SCAN+rVV10 predicts that bismuth-site tantalum (TaBi) (site 1 of 3) in nevskite (bismuth monoselenide) (1 in 18) (remark: doubtful: the moment doesn't fit the electron count, so bands are partly filled on this k-mesh) has a M$_{tot}$ per cell of 1.805 μB and a maximum local spin moment of 0.922 μB. r2SCAN+D3(BJ) gives an atomically thin sheet of strontium iodide (SrI$_{2}$) (R$\bar{3}$m) (1 layer) a m$_{e}$* of 0.60 m0. DFT (r2SCAN) gives LuCa$_{2}$SbO$_{6}$ (R$\bar{3}$) a computed lowest direct band-gap energy E$_{dir}$ of 4.652 eV. hybrid DFT (HSE06) predicts that AlCa$_{2}$GeAs (P2$_{1}$/m) has a unit cell dimension a of 6.623 Å, a length of lattice vector b of 4.277 Å, a lattice constant c of 8.752 Å, a theoretical density of 3.419 g/cm^3, a mean NN distance of 2.696 Å and a β (conventional cell) of 93.64 deg. DFT (r2SCAN) gives a (101)-oriented surface of Ta$_{4}$HfSi$_{3}$ (I4/mcm) (9.0 Å film) a computed band-gap energy of 0.0 eV. DFT (PBEsol) gives a (010)-oriented surface of K$_{5}$H$_{3}$F$_{2}$ (C2/m) (7.7 Å film) an ionization potential of 3.4 eV. SCAN gives a neutral missing lead atom (VPb) (site 6 of 6) in Pb$_{6}$S$_{2}$Se$_{3}$Te (P3m1) (36-atom cell, from the pure elements) (remark: doubtful: it includes the strain energy of another functional's geometry) an E$_{f}$ of 2.3 eV. HSEsol predicts that cubic hafnium(IV) nitride (I$\bar{4}$3d) has a computed largest eigenvalue gap in the neighborhood of the Fermi level of 1.846 eV and a computed HOMO-LUMO gap of 1.846 eV. In experiments on it, the band gap is 2.05 eV (soft X-ray absorption and emission spectroscopy). DFT (PBEsol) predicts that a neutral missing nitrogen atom (VN) (site 6 of 8) in InSc$_{5}$Y$_{2}$N$_{8}$ (R3m) (48-atom cell) has a computed HOMO-LUMO gap of 0.000 eV. GW (G₀W₀@r2SCAN) predicts that Pb substituting for Sn in Mg2SnSiP4 (I-4) (1 in 8) has a computed largest eigenvalue gap in the neighborhood of the Fermi level of 2.142 eV and a computed HOMO-LUMO gap of 2.142 eV. DFT (PBEsol) predicts that Sc3AsTe2 (C2/c) has an incompressibility of 75 GPa. HISS predicts that a (101)-oriented surface of PtNb$_{2}$ (I4/mcm) (6.0 Å film) has an electron work function of 4.4 eV. DFT (r2SCAN) predicts that La$_{16}$SiSb$_{11}$Bi$_{4}$ (I$\bar{4}$2m) has a density of states N(E) averaged over approximately E$_{F}$ ± 0.4 eV of 0.320 states/eV per atom. DFT (PBEsol) gives PtNiHf$_{4}$Si$_{6}$ (Fmm2) a cell volume per atom of 16 Å^3/atom. PET-OMat-S (machine-learned potential) predicts that Al$_{4}$Pt$_{2}$Rh (R$\bar{3}$m) has a minimum optical phonon frequency ω$_{min}$ at the Γ point (imaginary modes negative) of 87.26 cm-1. DFT (PBEsol) predicts that a film with its surfaces parallel to the (010) planes of Cu$_{2}$Ba$_{3}$O$_{5}$ (about 8 Å thick (on the ordered crystal's own axes), with Sr for the outermost Ba) has an ionization potential of 3.4 eV.